Computed values

Formula  Space group  Case  Functional  Remark  Result  measured
GeSc$_2$SeTe$_3$  Imm2  uniaxial [001] strain of +1.5%  DFT-PBEsol  -  lattice constant a 5.693 Å; b 5.717 Å; length of lattice vector c 11.63 Å; density 5.478 g/cm³; mean distance to the closest neighbouring atom 2.803 Å; distance from selenium to the closest atom in its first coordination shell 2.682 Å  -
LiAlCo$_4$Se$_8$  F-43m  -  DFT-PBEsol  -  lattice constant a 10.06 Å; density 5.882 g/cm³; mean distance to the closest neighbouring atom 2.365 Å  -
InGa$_2$PAs$_2$  P3m1  -  DFT-PBE  -  lattice constant a 4.108 Å; length of lattice vector c 10.12 Å; density 4.883 g/cm³; mean distance to the closest neighbouring atom 2.496 Å; distance from indium to the closest atom in its first coordination shell 2.577 Å; longest In–neighbour distance in the first coordination sphere 2.594 Å  -
TaMoSeTe3  -  sheet  DFT-r2SCAN  -  lattice constant a 3.579 Å; b 6.199 Å; mean distance to the closest neighbouring atom 2.659 Å; distance between the outermost atomic planes 3.695 Å; distance from tantalum to the closest atom in its first coordination shell 2.537 Å; longest Ta–neighbour distance in the first coordination sphere 2.793 Å  -
Pb$_5$SnS$_4$Se$_2$  P1  -0.5% (001) biaxial strain  DFT-PBEsol  -  lattice constant a 4.180 Å; b 8.362 Å; length of lattice vector c 9.393 Å; density 7.676 g/cm³; mean distance to the closest neighbouring atom 2.916 Å; out-of-plane strain ε$_⊥$ for the (001) orientation 0.068 %  -
CeAuSb$_2$  P4/nmm  -  DFT-PBEsol  -  lattice constant a 4.401 Å; length of lattice vector c 9.838 Å; density 10.12 g/cm³; mean distance to the closest neighbouring atom 3.004 Å  a = 4.398, c = 10.306 Å (tetragonal, SDW A phase, single crystal, 1.7 K, time-of-flight neutron diffraction)
Ge3N4  I-43d  at 15 GPa  DFT-r2SCAN  -  lattice constant a 6.661 Å; density 6.156 g/cm³; mean distance to the closest neighbouring atom 1.815 Å; average distance from the Ge site to its 4 nearest neighbors 1.815 Å  Ge3N4 (hexagonal) at ambient pressure: density = 5.25 g/cm³ (powder, 298 K)
HfCrCN  R3m  external pressure of 5 GPa  DFT-PBE  -  lattice constant a 3.137 Å; length of lattice vector c 14.64 Å; density 10.24 g/cm³; mean distance to the closest neighbouring atom 2.141 Å  -
ScMnNi$_2$P$_2$  Pmn2$_1$  +2% (001) biaxial strain  DFT-PBEsol  -  lattice constant a 3.685 Å; b 6.116 Å; length of lattice vector c 6.790 Å; density 6.061 g/cm³; mean distance to the closest neighbouring atom 2.346 Å; distance from scandium to the closest atom in its first coordination shell 2.545 Å  -
W2MoGeSi5  Fmm2  +1.6% biaxial strain in the (001) plane  DFT (LDA)  -  lattice constant a 4.597 Å; b 13.81 Å; length of lattice vector c 7.788 Å; density 9.094 g/cm³; mean distance to the closest neighbouring atom 2.574 Å; distance from germanium to the closest atom in its first coordination shell 2.578 Å  -
Na$_2$CoGaO$_4$  P-3m1  -  DFT-PBE  -  lattice constant a 2.975 Å; length of lattice vector c 10.68 Å; density 4.841 g/cm³; mean distance to the closest neighbouring atom 2.093 Å; distance from cobalt to the closest atom in its first coordination shell 1.968 Å; longest Co–neighbour distance in the first coordination sphere 1.968 Å  -
Sr$_2$ZrTiO$_6$  P4/mmm  -  DFT-PBEsol  -  lattice constant a 4.036 Å; length of lattice vector c 8.002 Å; density 5.228 g/cm³; mean distance to the closest neighbouring atom 2.134 Å  -
15R-SiC  R3m  -  DFT-PBE  -  lattice constant a 3.094 Å; length of lattice vector c 37.97 Å; density 3.172 g/cm³; mean distance to the closest neighbouring atom 1.895 Å; shortest interatomic distance involving Si 1.894 Å  a = 3.08, c = 37.7 Å (15-layer polytype), density = 3.21 g/cm³ (15R)
Al$_3$P$_2$As  P3m1  uniaxial [1-100] strain of +1.5%  DFT-PBE  -  lattice constant a 3.977 Å; length of lattice vector c 19.36 Å; density 2.754 g/cm³; mean distance to the closest neighbouring atom 2.409 Å; distance from arsenic to the closest atom in its first coordination shell 2.443 Å; longest As–neighbour distance in the first coordination sphere 2.484 Å  -
cubic CaF$_2$  -  -  DFT-PBEsol  -  lattice constant a 5.425 Å; density 3.248 g/cm³; mean distance to the closest neighbouring atom 2.349 Å  a = 5.464 Å (fluorite, 302 K, x-ray powder diffraction), density = 3.179 g/cm³ (298 K, given as specific gravity)
HfZr3Nb2N6  P3m1  +1% biaxial strain in the (0001) plane  DFT-PBEsol  -  lattice constant a 3.210 Å; length of lattice vector c 15.33 Å; density 8.759 g/cm³; mean distance to the closest neighbouring atom 2.241 Å; distance from hafnium to the closest atom in its first coordination shell 2.240 Å; longest Hf–neighbour distance in the first coordination sphere 2.241 Å  -
Ga$_2$Al$_3$As$_5$  C2  -  DFT-PBEsol  -  lattice constant a 12.68 Å; b 5.669 Å; length of lattice vector c 8.963 Å; density 4.338 g/cm³; mean distance to the closest neighbouring atom 2.454 Å; lattice parameter β (conventional cell) 135.0 degrees  -
GaAl2  P-3m1  -  DFT-PBEsol  -  lattice constant a 2.870 Å; length of lattice vector c 14.09 Å; density 4.089 g/cm³; mean distance to the closest neighbouring atom 2.853 Å  -
WAg  Cmmm  external pressure of 5 GPa  DFT-PBEsol  doubtful  lattice constant a 3.081 Å; b 4.292 Å; length of lattice vector c 4.744 Å; longest W–neighbour distance in the first coordination sphere 3.199 Å  -
B20 CoSi  P213  -  DFT-PBE  -  lattice constant a 4.429 Å; density 6.651 g/cm³; mean distance to the closest neighbouring atom 2.316 Å  a = 4.447 Å (FeSi type (B20), X-ray diffraction), density = 6.506 g/cm³ (FeSi type)
Sc2InN3  P-3m1  +1% biaxial strain in the (0001) plane  DFT (LDA)  -  lattice constant a 3.223 Å; length of lattice vector c 7.653 Å; density 5.951 g/cm³; mean distance to the closest neighbouring atom 2.238 Å; distance from nitrogen to the closest atom in its first coordination shell 2.219 Å; longest N–neighbour distance in the first coordination sphere 2.298 Å  -
PbSeO3  -  sheet  DFT-PBEsol  -  lattice constant a 5.887 Å; b 6.739 Å; mean distance to the closest neighbouring atom 1.830 Å; distance between the outermost atomic planes 2.609 Å; distance from lead to the closest atom in its first coordination shell 2.310 Å; longest Pb–neighbour distance in the first coordination sphere 2.615 Å  -
Ta5TiC3Si3  Cm  -0.75% biaxial strain in the (001) plane  DFT-PBEsol  -  lattice constant a 19.21 Å; b 3.104 Å; length of lattice vector c 5.572 Å; density 10.99 g/cm³; mean distance to the closest neighbouring atom 2.231 Å; distance from carbon to the closest atom in its first coordination shell 2.080 Å  -
GaAl$_2$N$_3$  P3m1  uniaxial [0001] strain of +2%  DFT-PBEsol  -  lattice constant a 3.114 Å; length of lattice vector c 7.803 Å; density 4.198 g/cm³; mean distance to the closest neighbouring atom 1.913 Å; distance from aluminum to the closest atom in its first coordination shell 1.906 Å; longest Al–neighbour distance in the first coordination sphere 1.921 Å  -